Simulation summary

tetragonal TiCo2Al (P4/mmm, #123), (110) plane strained biaxially by +1%
functional: EAM (force field)
mean atomic volume: 13.8 Å³/atom

orthorhombic YTaO4 (Cmmm, #65)
functional: HSE06
calculated minimum direct band gap: 4.276 eV
measured: YTaO4 (C2/c): band gap = 5.0 eV (transmittance)

B20 CoGe (P213)
functional: AM05
mean atomic volume: 11.9 Å³/atom

cubic MnZn (Pm-3m, #221), (110) plane strained biaxially by -1%
functional: PBEsol
electronic density of states near the Fermi level (within about 0.2 eV): 0.513 states/eV per atom
average electron speed at the Fermi level: 2.820 10⁵ m/s
spin polarization P close to the Fermi level: -56.35 %
highest spin moment of any atom: 2.763 Bohr magnetons
total energy per atom referenced to zero strain: 2.558 meV per atom
mean in-plane normal stress in the tension-positive convention: -3.201 GPa
measured: unstrained Mn0.50Zn0.50 (alloy, β1, CsCl type, Pm-3m): ordered moment = 3.4 μB (for Mn, canted, total Mn moment, neutron diffraction)

tetragonal ScPO4 (I-4, #82)
functional: PBEsol
lowest optical-branch frequency at the BZ center (negative for an imaginary mode): 19.36 1/cm
average high-frequency dielectric constant: 2.292
static refractive index n(0) averaged over directions: 1.514
refractive index difference ne − no: 0.000

orthorhombic ThZnSe3 (Cmcm, #63)
functional: HSE06
calculated minimum direct band gap: 1.602 eV

monoclinic Pb3ZrTi2O9 (Pm, #6)
functional: PBE
formation energy: -2.37 eV/atom

hexagonal Nb6PbGe (P-6m2, #187), at the lattice parameters of V6PbGe
functional: PBEsol
electronic density of states near the Fermi level (within about 0.2 eV): 0.978 states/eV per atom